ScIn2AlN4 in #160
functional: evGW0@r²SCAN
calculated band gap: 2.74 eV

SrMgSb in I4/mmm, at 2 GPa
functional: HSEsol
calculated band gap: 0.00 eV

CaSnN2 in #122
functional: DSH
calculated band gap: 2.71 eV
measured: CaSnN2 (R-3m): band gap = 2.3 eV (UV-vis diffuse reflectance)

ScBiSe3 in #11
functional: HSE06
calculated band gap: 1.56 eV

La2AuCuGe2 in #187
functional: PBEsol
calculated band gap: 0.00 eV

Zn4SeS2Te in #82
functional: HISS
calculated band gap: 2.99 eV

CuAu-ordered GaAlAs2, -1.5% biaxial strain in the (100) plane
functional: DD-r²SCANH
calculated band gap: 1.76 eV

YLu5WO12 in #1
functional: HSE06
calculated band gap: 4.37 eV

Mg2CdZnSe4 in #160
functional: DD-r²SCANH
calculated band gap: 2.93 eV

MgScPt in #63, -4.5% biaxial strain in the (001) plane
functional: MN12-SX
calculated band gap: 0.00 eV

BaMg2SbBi in #156
functional: r2SCAN
calculated band gap: 1.11 eV

BaYSe2F in #123, -2% biaxial strain in the (001) plane
functional: GW (G0W0 from r²SCAN)
calculated band gap: 2.94 eV